DFT results

(110) rock-salt BaS surface, 20.2 Å film / DFT-PBEsol / ionization potential (IP): 3.85 eV; vs expt.: BaS (cubic, Fm-3m): ionisation energy = 4.9 eV (298 K, photoelectric threshold)
zinc-blende BN / rev-vdW-DF2 / cell volume per atom: 6.0 Å^3/atom; vs expt.: volume = 5.91 Å³/atom (diffraction)
TiSnS2Se2, 2D slab / DFT-PBEsol (remark: doubtful) / work function φ: 5.69 eV
InSbSe3 (R3m), 2D slab, 1 layer / PBE+D3(BJ) / cleavage energy: 0.40 J/m²
(100) PtNiGeSi surface (Pmn2_1), 5.4 Å film / DFT-PBE / DOS near EF (about ±0.2 eV): 0.568 states/eV per atom
Ga4TeSe3 (P3m1), As substituting for Se (site 2 of 3), 16.7% As / DFT-HSE06 (remark: doubtful: the step to a band edge, which was taken from another method's bands, may not hold here) / calculated width of the largest electronic gap close to EF: 0.371 eV
24R-SiC (R3m), arsenic substituting for carbon (As_C) (site 3 of 8), 12.5% As / DFT (LDA) / a-axis lattice constant: 3.094 Å / c: 64.33 Å / ⟨d⟩ from the doped site to its 4 NNs: 2.371 Å / relative change in mean atomic volume: 8.735 %
(11-20) HgInAlO4 surface (R3m), 6.7 Å film / PBEsol+D3(BJ) / conduction band minimum below the vacuum level: 4.94 eV
Zn4SSeTe2 (Amm2) / WC (remark: doubtful: it includes the strain energy of another functional's geometry) / formation energy from the elements: -0.52 eV/atom
TiNb2MoN4 (P-6m2), neutral niobium vacancy (V_Nb), 32-atom cell / DFT-PBE / mean radial displacement of the defect's first coordination shell (positive outward): 0.036 Å / largest displacement magnitude among host-lattice atoms: 0.175 Å
GeAlAsSe (P4/mmm), (110) surface, 5.5 Å film / DFT-PBE / DOS near EF (about ±0.2 eV): 0.224 states/eV per atom
BaZnAsF (P4/nmm), neutral zinc vacancy (V_Zn), 32-atom cell / DFT-PBE (remark: doubtful: the moment doesn't fit the electron count, so bands are partly filled on this k-mesh) / total spin magnetic moment of the cell: 0.662 μ_B / maximum local spin moment: 0.061 μ_B
baddeleyite-type HfO2 / MACE-MPA-0 (machine-learned potential) / cell volume per atom: 11.8 Å^3/atom; vs expt.: volume = 11.53 Å³/atom (diffraction)
(001) rock-salt TiN surface (Fm-3m), 19.1 Å film / PW91 / DOS near EF (about ±0.2 eV): 0.419 states/eV per atom
WSeTe, antimony substituting for tungsten (Sb_W) in a sheet, 1 in 12 / r2SCAN+D3(BJ)-ATM / maximum local spin moment: 0.102 μ_B
Te-I, neutral vacancy (V_Te), 27-atom cell, from the pure elements / PBE+D3(BJ) (remark: doubtful) / E_form: 1.27 eV; vs expt.: Te (P3121): vacancy formation energy = 0.8 eV (single crystal, approximate, from quenched-in acceptor concentration attributed to vacancies, quenching)
corundum-type In2O3 (R-3c), Sn substituting for In, 25% Sn / DFT-PBEsol / a-axis lattice constant: 5.557 Å / c: 14.59 Å / ⟨d⟩ from the doped site to its 6 NNs: 2.150 Å / relative change in mean atomic volume: 2.356 %
scheelite-type SrMoO4, neutral strontium vacancy (V_Sr), 24-atom cell / LAK / total spin magnetic moment of the cell: 2 μ_B / maximum local spin moment: 0.522 μ_B
CaMg3 (Fm-3m), gold substituting for magnesium (Au_Mg) (next to 8 Mg), 1 in 24 / DFT-PBEsol / substitution energy E_sub: -0.77 eV
TiNb2Mo4 (Cm), hafnium substituting for niobium (Hf_Nb) (14-fold site), 1 in 8 / r2SCAN+SOC / DOS near EF (about ±0.4 eV): 0.797 states/eV per atom
half-Heusler HfNiSn (F-43m), (110) surface, 8.6 Å film / DFT-r2SCAN / avg. NN distance rNN: 2.539 Å / extent of the slab's atomic coordinates along the surface normal: 6.815 Å / min. internuclear distance: 2.457 Å
(100) Ti2GeSi3 surface (C2), 8.4 Å film / vdW-DF-cx (remark: doubtful: it includes the strain energy of another functional's geometry) / surface formation energy: 2.05 J/m²
Ge5Sn (P2/m), neutral tin vacancy (V_Sn), 24-atom cell, Ge-rich / DFT-PBEsol / E_form: 2.38 eV
Ag3AsS3 (R3c), neutral arsenic self-interstitial (As_i), 28-atom cell / mBJ / calculated width of the largest electronic gap close to EF: 1.212 eV / calculated ε(lowest unoccupied) − ε(highest occupied): 0.000 eV; vs expt.: undoped Ag3AsS3 (R3c): band gap = 2.0 eV (approximate)